DFT results

Formula; Symmetry; System; Theory; Remark; Result; observed
ordered SnS₀.₅Se₀.₅; -; 2D slab; GGA-PBEsol; -; formation energy from the elements -0.37 eV/atom; -
diamond cubic Pb; -; -; SevenNet-0 (machine-learned potential); -; "elastic tensor component C11 15.74 GPa; elastic tensor component C12 11.71 GPa; elastic tensor component C44 -3.27 GPa"; -
rock-salt NZr; Fm3̄m; -; optB88-vdW; -; mean atomic volume 12.1 Å³ per atom; volume = 11.99 Å³/atom (diffraction)
Al₃Co₄Ti; Im3̄m; -; LDA; doubtful; formation energy from the elements -0.66 eV/atom; -
Ag₂Mg₃P₂S; P4/mmm; -; r2SCAN+D4; doubtful: it includes the strain energy of another functional's geometry; formation energy from the elements -0.59 eV/atom; -
1T-Se₂Ti; -; -; LDA; -; "average DOS within approximately ±0.2 eV of the Fermi level 0.326 states/eV per atom; average Fermi velocity 4.255 10⁵ m/s"; -
RbFeBr4; P4/mmm; -; LDA; -; magnetization M 0.00 Bohr magnetons per atom; -
Bh CoPt; P-6m2; -; LDA; -; "average DOS within approximately ±0.2 eV of the Fermi level 1.023 states/eV per atom; average Fermi velocity 3.639 10⁵ m/s; spin polarization near the Fermi level -63.32 %; largest single-site spin moment (m_max) 1.820 Bohr magnetons"; CoPt (P4/mmm): ordered moment = 1.7 μB (powder, for Co, neutron diffraction)
ordered Na₀.₅Li₀.₅TaO₃; R3; -4.5% [112̄0] uniaxial strain, lateral dimensions fixed; PET-OMAD-S (machine-learned potential); -; "strain energy 16.95 meV/atom; σ (uniaxial, tension positive) -10.93 GPa"; -
γ-TiCu; P4/nmm; -; SCAN; -; "average DOS within approximately ±0.2 eV of the Fermi level 0.557 states/eV per atom; average Fermi velocity 3.882 10⁵ m/s"; -
NiPt; R3̄m; -; GGA-PBEsol; -; magnetization M 0.51 Bohr magnetons per atom; Ni0.5Pt0.5 (alloy, Fm-3m): saturation moment per atom = 0.22 μB (average moment per atom)
ilmenite-type ZnGeO3; R-3; -; GGA-PBEsol; -; "Voigt–Reuss–Hill shear modulus 55.53 GPa; Young's modulus E in the Hill approximation 151.4 GPa; elastic tensor component C11 357.1 GPa; elastic tensor component C12 161.1 GPa; elastic tensor component C13 100.5 GPa"; -
WMoO6; P4cc; -0.5% biaxial strain in the (001) plane; GGA-PBE; doubtful; harmonic mean of the directional hole effective masses 1.220 m₀; -
ordered Sr₀.₅Ba₀.₅TiO₃; P4/mmm; in the unit cell of SrBaHf₂O₆; GGA-PBEsol; doubtful; electron band mass 0.64 m₀; -
CoTe; P6₃/mmc; -; MACE-MPA-0 (machine-learned potential); without LO-TO splitting; top zone-centre optical mode 228 cm-1; -
ordered ZnS₀.₅Te₀.₅; R3m; -; GGA-PBE; -; "lattice parameter a 4.120 Å; unit-cell parameter c 20.19 Å; ρ_calc 4.874 g/cm³; mean nearest-neighbour distance 2.441 Å"; -
Br₆Cs₂TiW; P3̄m1; -; GGA-PBE; -; "ρ_calc 4.992 g/cm³; mean nearest-neighbour distance 2.869 Å; lattice parameter a 8.316 Å; unit-cell parameter c 5.427 Å; average distance from the Br site to its 2 nearest neighbors 2.681 Å"; -
O₁₂Pb₄RuTa₂Ti; I4/mmm; -; GGA-PBEsol; -; formation energy from the elements -2.02 eV/atom; -
PdPt3Ge2Si2; Pm; -; GGA-PBE; -; formation energy from the elements -0.56 eV/atom; -
AlN₆Sc₅; C2/m; under biaxial strain of -1% in the (001) plane; SevenNet-l3i5 (machine-learned potential); -; "strain energy 3.162 meV/atom; half-trace of the in-plane stress tensor (compression negative) -4.637 GPa"; -
ordered PbTe₀.₇₅Se₀.₂₅; Pm3̄m; -; rSCAN; doubtful: the gap is so narrow that the bands may be crossed or inverted; theoretical energy gap 0.13 eV; -
GeSi₅; Pmma; under 3 GPa; r²SCAN; without LO-TO splitting; top zone-centre optical mode 524 cm-1; -
CGe₇; Amm2; -; GGA-PBEsol; -; average DOS within approximately ±0.2 eV of the Fermi level 0.140 states/eV per atom; -
Ca₂Sb; I4/mmm; in the unit cell of La₂Sb; PET-OMAD-S (machine-learned potential); -; bulk modulus B_0 28 GPa; -